Calculated properties

Task: estimate the GW (G0W0 from r2SCAN) result for AgFeS₂ (silver iron sulfide) (I4̄2d).
Answer: calculated E_g (direct) 1.87 eV, calculated band gap including spin-orbit coupling 1.58 eV, quasi-particle pole strength at the valence band top 0.71 and Z factor at the conduction band edge 0.61
Experiment gives AgFeS2 (I-42d) a band gap of 0.88 eV (nanostructure, optical measurements on nanowire ensembles).

Task: estimate the r2SCAN+rVV10 result for BaAl2SnS6 (C2/c).
Answer: number of 5p electrons per barium atom in filled states 6.0, VBM-referenced center of mass of the occupied Ba 5p partial DOS -11.20 eV, number of 3p electrons per aluminum atom in filled states 1.6, number of 5s electrons per tin atom in filled states 1.2, VBM-referenced center of mass of the occupied Sn 5s partial DOS -7.72 eV and number of 5p electrons per tin atom in filled states 1.9

Q: What does r2SCAN give for Sc₄GaGeC₂ (P6̄m2)?
A: The formation energy from the elements is -0.69 eV atom⁻¹.

Task: estimate the r2SCAN+rVV10 result for C₆H₅IO (P2₁2₁2₁).
Answer: volume per atom 12.0 Å3/atom
Measurements on it find a volume of 12.66 Å³/atom (208 K, diffraction).

Q: What does r2SCAN give for Ti₃Ni₄Al₂ (P3̄m1)?
A: The Al-site V_zz is -0.86 ×10²¹ V/m², the asymmetry parameter of the electric field gradient at Al is 0.00, the unsigned quadrupole coupling constant (QCC) of Al is 3.05 MHz and the highest Al NQR frequency is 0.914 MHz.

Q: What does r2SCAN give for NbVMo14 (Cmmm)?
A: The intensity reflection coefficient at 450 nm is 59 %, the intensity reflection coefficient at 550 nm is 59 %, the intensity reflection coefficient at 633 nm is 61 % and the intensity reflection coefficient at 650 nm is 61 %.

Q: What does r2SCAN + spin-orbit coupling give for Sc₃Au₃Sb₄ (I4̄3d)?
A: The spin-orbit-induced spin splitting in the valence band is 52 meV and the magnitude of the conduction-band spin splitting is 0.00 meV.

Q: What does r2SCAN give for Sc(SO₄)Cl (P4/nmm)?
A: The E_hull is 13 meV atom⁻¹, the cohesive energy per atom is 5.08 eV atom⁻¹ and the calculated density is 2.74 g/cm³.